Computed values

crystal	symmetry	case	theory	remark	result	expt.
CoPt2Si6	I4/mmm	+6.75% shear strain between [100] and [001]	SevenNet-l3i5 (machine-learned potential)	-	ΔE vs. the undeformed cell 7.058 meV atom⁻¹; τ 2.282 GPa	-
Mo (molybdenum)	#229	-	DFT (PBEsol)	-	unit-cell parameter a 3.131 Å; volumetric mass density 10.39 g/cm³; mean nearest-neighbour distance 2.711 Å; minimum distance from Mo to its nearest neighbors 2.711 Å; maximum first-shell Mo–neighbour separation r_max 2.711 Å	a = 3.147 Å (powder, 298 K, X-ray diffraction), density = 10.2 g/cm³ (bcc, 298 K)
Zn3Ga	#71	-	DFT-LDA	-	average DOS within approximately ±0.2 eV of the Fermi level 0.285 states/eV per atom; Fermi-surface average of vF 13.19 10⁵ m/s	-
GeSi3O8	C2	+2.4% biaxial strain in the (001) plane	DFT (PBEsol)	-	computed E_gap 4.71 eV	-
Mn6GaBi	#187	uniaxial strain ∥ [0001]: +0.8%	DFT (PBE)	-	average DOS within approximately ±0.2 eV of the Fermi level 0.892 states/eV per atom; spin polarization near EF -2.23 %; largest local spin magnetic moment μ_spin 1.916 Bohr magnetons	-
HfTaN2	#187	-	DFT (PBEsol)	-	mean atomic volume 11.1 Å³/atom	-
LiGaW2O8	#13	[001]–[010] shear strain: +4.5%	PBEsol0	-	computed minimum direct band gap 5.454 eV	-
TlGaSeTe	Fmmm	+1% uniaxial strain along [100]	DFT (PBE)	-	maximum first-shell Tl–neighbour separation r_max 3.591 Å; mean strain normal to the load axis -0.234 %	-
SnReS3Te	#156	-	PBE+D3(BJ)	-	volumetric mass density 6.761 g/cm³; mean nearest-neighbour distance 2.603 Å; unit-cell parameter a 3.307 Å; unit-cell edge length c 13.71 Å; avg. NN distance at the Sn site (6 neighbors) 2.927 Å	-
Cr3NiPb4	#164	-	DFT-LDA	doubtful: it includes the strain energy of another functional's geometry	E_form 0.57 eV/atom	-
TaFe2B4	#71	-	DFT (PBE)	-	average DOS within approximately ±0.2 eV of the Fermi level 0.507 states/eV per atom; spin polarization near EF -56.70 %; largest local spin magnetic moment μ_spin 1.090 Bohr magnetons	-
Li3SeS2	#123	at 20 GPa	PW91	-	average DOS within approximately ±0.2 eV of the Fermi level 0.233 states/eV per atom	-
PtSi (platinum silicide)	#198	-	rSCAN	doubtful: it includes the strain energy of another functional's geometry	E_form -0.41 eV/atom	PtSi (Pnma): formation enthalpy = -120 kJ/mol, or -0.62 eV/atom (298.15 K)
HgZn2S3	P3m1	-1% biaxial strain in the (0001) plane	PET-MAD-S 1.6 (machine-learned potential)	-	ΔE vs. the undeformed cell 1.556 meV atom⁻¹; direction-averaged in-plane stress σip (positive for tension) -1.183 GPa	-
Ba3NbTi2O9	#123	-	revPBE	doubtful: it includes the strain energy of another functional's geometry	E_form -2.97 eV/atom	-
PdNiSn2	#26	-	DFT (PBE)	-	E_form -0.35 eV/atom	-